First-principles data

Within r2SCAN, InRh2Fe (space group P4/mmm, No. 123) ([100] axis strained uniaxially by -3%) is found to have a lattice constant c of 6.267 Å, a density of 10.52 g/cm³, a mean distance to the nearest neighbour of 2.645 Å, a shortest distance from In to its first shell of neighbours of 2.768 Å, a longest distance from In to its first shell of neighbours of 3.166 Å and a mean transverse strain of 1.240 %.
Within r2SCAN, ordered Mo0.75W0.25N (space group P-6m2, No. 187) ([11-20] axis strained uniaxially by -0.8%) is found to have a lattice constant c of 2.864 Å, a density of 10.88 g/cm³, a mean distance to the nearest neighbour of 2.157 Å, a shortest distance from W to its first shell of neighbours of 2.163 Å, a longest distance from W to its first shell of neighbours of 2.169 Å and a mean transverse strain of 0.186 %.
B2PAs (space group P-4m2, No. 115) ([100] axis strained uniaxially by -1.2%) was studied in r2SCAN, where its lattice constant c equals 4.674 Å, its density equals 4.230 g/cm³, its mean distance to the nearest neighbour equals 1.991 Å, its shortest distance from B to its first shell of neighbours equals 1.970 Å, its longest distance from B to its first shell of neighbours equals 2.051 Å and its mean transverse strain equals 0.138 %.
Within HSE06, ordered GaAs0.25P0.25Sb0.5 (space group I-4, No. 82) ([100] axis strained uniaxially by +1%) is found to have a lattice constant c of 11.62 Å, a density of 5.195 g/cm³, a mean distance to the nearest neighbour of 2.468 Å, a shortest distance from Ga to its first shell of neighbours of 2.397 Å, a longest distance from Ga to its first shell of neighbours of 2.652 Å and a mean transverse strain of -0.292 %.
Within r2SCAN+D3(BJ), WS2 (space group R-3m, No. 166) (remark: doubtful: two programs disagree under rVV10) is found to have a lattice constant c of 18.15 Å.
TiP2O6F2 (space group P-3m1, No. 164) (-0.75% (0001) biaxial strain) was studied in HSE06+D3 (remark: doubtful: two programs disagree under rVV10), where its lattice constant c equals 6.089 Å.
CdSiS3 (space group R-3, No. 148) was studied in HSE06+D3 (remark: doubtful: two programs disagree under rVV10), where its lattice constant c equals 17.50 Å.
scheelite-type YVO4 (space group I41/a) (-3% biaxial strain in the (100) plane) was studied in r2SCAN, where its lattice constant c equals 10.87 Å, its density equals 4.935 g/cm³, its mean distance to the nearest neighbour equals 1.817 Å, its shortest distance from V to its first shell of neighbours equals 1.707 Å, its longest distance from V to its first shell of neighbours equals 1.730 Å and its strain normal to the (100) plane equals 3.006 %. In experiments on unstrained YVO4 (I41/a), a = 5.04, c = 11.24 Å (powder, X-ray diffraction). In experiments on unstrained YVO4 (I41/amd), the density is 4.23 g/cm³ (single crystal, 300 K).
Within HSE06, BiCu2LaO2Se2 (space group P4mm, No. 99) (+1% (100) biaxial strain) is found to have a lattice constant c of 9.006 Å, a density of 7.660 g/cm³, a mean distance to the nearest neighbour of 2.416 Å, a shortest distance from O to its first shell of neighbours of 2.296 Å, a longest distance from O to its first shell of neighbours of 2.406 Å and a strain normal to the (100) plane of -0.642 %.
Within r2SCAN, Ga2SiS (space group I-42d, No. 122) ([100] axis strained uniaxially by +2%) is found to have a lattice constant c of 11.18 Å, a density of 3.824 g/cm³, a mean distance to the nearest neighbour of 2.396 Å, a shortest distance from S to its first shell of neighbours of 2.444 Å, a longest distance from S to its first shell of neighbours of 2.457 Å and a mean transverse strain of -0.641 %.
Ga2CuLiSe4 (space group I-42m, No. 121) ([100] axis strained uniaxially by +1%) was studied in HSE06, where its lattice constant c equals 11.69 Å, its density equals 4.834 g/cm³, its mean distance to the nearest neighbour equals 2.443 Å, its shortest distance from Li to its first shell of neighbours equals 2.485 Å, its longest distance from Li to its first shell of neighbours equals 2.485 Å and its mean transverse strain equals -0.371 %.
Cd4SSe2Te (space group R3m) (+1% biaxial strain in the (10-10) plane) was studied in r2SCAN, where its lattice constant c equals 43.27 Å, its density equals 5.359 g/cm³, its mean distance to the nearest neighbour equals 2.646 Å, its shortest distance from Cd to its first shell of neighbours equals 2.547 Å, its longest distance from Cd to its first shell of neighbours equals 2.841 Å and its strain normal to the (10-10) plane equals -1.060 %.